We ran DFT (PBEsol) on ordered AlP₀.₂₅Sb₀.₇₅ in Cm, No. 8 and found that its density is 3.896 g/cm³, its mean distance to the nearest neighbour is 2.527 Å, its lattice constant a is 15.71 Å, its lattice constant b is 4.224 Å, its lattice constant c is 7.314 Å and its β of the conventional cell is 117.7 °.
When Co₆PdNi in Pm, No. 6 is calculated with DFT (PBEsol), the magnetic moment is 1.36 μB/atom.
When a sheet of GeS (germanium(II) sulfide) is calculated with DFT (PBE) (remark: doubtful: it relaxed to a cell whose proportions differ from the given one's by over 8%), the electron effective mass is 0.31 m_e.
When Cs₂TiCl₃Br₃ in R3m, No. 160 (at 1.5 GPa) is calculated with DFT (PBEsol), the lowest optical phonon at the zone centre (negative if imaginary) is 51.54 cm⁻¹ and the mean electronic relative permittivity is 4.167.
When W₂AlNi in Pmm2, No. 25 (at 8 GPa) is calculated with DFT-LDA, the density of states at the Fermi level is 0.958 states/eV per atom and the mean Fermi velocity is 2.655 10⁵ m/s.
When ordered Ga₀.₅Al₁.₅O₃ in Pm, No. 6 is calculated with DFT (PBE), the electron effective mass is 0.47 m_e.
In experiments on unstrained SrTiO3 (Pm-3m), the volume is 11.91 Å³/atom (diffraction). When cubic strontium titanium oxide in Pm3̄m, No. 221 (uniaxial strain ε = -1% along [001]) is calculated with rigid-ion Morse (force field), the volume is 12.0 Å³/atom.
When SnZnTe₂ in P6₃mc, No. 186 is calculated with AM05, the volume is 36.3 Å³/atom.
When Ag₃Bi in P6̄m2, No. 187 is calculated with DFT (PBE) (remark: doubtful: it includes the strain energy of another functional's geometry), the energy relative to the Pm-3m structure is 96.95 meV/atom.
When InGaAlSb3 in P1 (P1 order with 62% unlike pairs) is calculated with PET-OMAD-S (machine-learned potential), the formation energy is -0.09 eV/atom.
When NbMoN2 in P-6m2 is calculated with PW91, the bulk modulus is 324 GPa.
When a sheet of TiSSe (lattice fixed to that of ZrSSe) is calculated with HSE06 hybrid DFT, the calculated smallest direct gap is 1.117 eV.
When ordered RbCl₀.₅Br₀.₅ in P4/mmm, No. 123 is calculated with PET-OMAD-S (machine-learned potential), the volume is 31.6 Å³/atom.
When HgGa₂S₄ (mercury gallium sulfide) in Ama2, No. 40 is calculated with DFT (PBEsol), the formation energy is -0.53 eV/atom.
When La₂TaNbO₈ in P2, No. 3 (uniaxial strain ε = +0.5% along [001]) is calculated with DFT (PBEsol), the lattice constant a is 5.284 Å, the lattice constant b is 5.654 Å, the lattice constant c is 5.484 Å, the density is 6.939 g/cm³, the mean distance to the nearest neighbour is 2.001 Å and the shortest distance from Nb to its first shell of neighbours is 1.855 Å.
We ran r2SCAN meta-GGA on InGaAsSb in R3m, No. 160 and found that its lowest optical phonon at the zone centre (negative if imaginary) is 45.61 cm⁻¹.